Benchmark for Nb3O2Cl5 (Pnnm)

Density
- calculated, r2SCAN: 4.06 g/cm³
- calculated, r2SCAN+rVV10: 4.15 g/cm³
- measured: 4.14 g/cm³ (single crystal, 295 K, X-ray density, single-crystal X-ray diffraction)

Volume
- calculated, r2SCAN+rVV10: 19.55 Å³/atom
- calculated, r2SCAN: 19.98 Å³/atom
- measured: 19.56 Å³/atom (diffraction)